Al20Ga3Nb5Sc2 (Cmmm, #65); r2SCAN; shear modulus 94 GPa; Young's modulus 222 GPa
AlZn2AgSe4 (I-42m, #121); r2SCAN; shear modulus 24 GPa; Young's modulus 64 GPa
Pd2Ac (Cmcm, #63); r2SCAN; shear modulus 26 GPa; Young's modulus 71 GPa
Cu3La3Sb4 (I-43d, #220); r2SCAN; shear modulus 49 GPa; Young's modulus 120 GPa
PtNi2P (Cmcm, #63); LDA; shear modulus 80 GPa; Young's modulus 216 GPa
SnIn8Hg2Se3S13 (R3m, #160); r2SCAN; shear modulus 22 GPa; Young's modulus 59 GPa
TiGa4InSc3ZnO15 (C2/m, #12); r2SCAN; shear modulus 64 GPa; Young's modulus 169 GPa
Y3La3Cs2Ge5Se7 (P1, #1); r2SCAN; shear modulus 18 GPa; Young's modulus 46 GPa
Tc3ReTl2O16 (P-1, #2); r2SCAN+rVV10; shear modulus 8 GPa; Young's modulus 21 GPa
SnAgSbTe3 (P3m1, #156); r2SCAN; shear modulus 15 GPa; Young's modulus 41 GPa
orthorhombic NbAgO3 (Pbcm, #57); r2SCAN; shear modulus 49 GPa; Young's modulus 133 GPa
RhGaSiO5 (Pnnm, #58); r2SCAN; shear modulus 65 GPa; Young's modulus 173 GPa
Sc4GeSe2 (Cmcm, #63); r2SCAN; shear modulus 40 GPa; Young's modulus 103 GPa
MoRb2CsO5 (I4/mcm, #140); r2SCAN+U; shear modulus 12 GPa; Young's modulus 31 GPa
Al8ZrC7 (R-3m, #166); r2SCAN; shear modulus 131 GPa; Young's modulus 315 GPa
Sc2ZrCd2B4 (P-3m1); r2SCAN; shear modulus 69 GPa; Young's modulus 173 GPa
K2NaSc9In6Se18 (Cmcm); r2SCAN+rVV10; shear modulus 28 GPa; Young's modulus 70 GPa
TiTl8O6 (R-3, #148); r2SCAN+rVV10; shear modulus 8 GPa; Young's modulus 21 GPa
HfPbO4 (P2/c, #13); r2SCAN; shear modulus 67 GPa; Young's modulus 176 GPa
Tl2CoTeO7 (Imma); r2SCAN+U; shear modulus 61 GPa; Young's modulus 161 GPa
VKRb2Se3S (Pnma, #62); r2SCAN+rVV10; shear modulus 7 GPa; Young's modulus 19 GPa
SnPt8 (P-31m, #162); r2SCAN; shear modulus 49.9 GPa; Young's modulus 141 GPa
Sc5Hf2Ta3Os10 (Immm); r2SCAN; shear modulus 124 GPa; Young's modulus 317 GPa
kagome Bi5Ti3Cs; r2SCAN+rVV10; shear modulus 18 GPa; Young's modulus 45 GPa
PtIrOsMo (P2/m, #10); LDA; shear modulus 183 GPa; Young's modulus 471 GPa
GaTi4Hf2CsSi9Te2 (P-4m2, #115); r2SCAN+rVV10; shear modulus 75 GPa; Young's modulus 179 GPa
WO3 (Pnma); r2SCAN+rVV10; shear modulus 59 GPa; Young's modulus 142 GPa
RuB2 (R-3m, #166); r2SCAN; shear modulus 198 GPa; Young's modulus 487 GPa [experiment: RuB2 (Pmmn): Young's modulus = 366 GPa (polycrystal, nanoindentation)]
WNb5Te4 (Cmmm, #65); r2SCAN+rVV10; shear modulus 34 GPa; Young's modulus 86 GPa
HfSc2Ge3 (Cmcm, #63); r2SCAN; shear modulus 65 GPa; Young's modulus 163 GPa
VRb3Se4 (Pnma, #62); r2SCAN+rVV10; shear modulus 8 GPa; Young's modulus 22 GPa
Au2CaRbAs2 (P-3m1, #164); r2SCAN; shear modulus 23 GPa; Young's modulus 60 GPa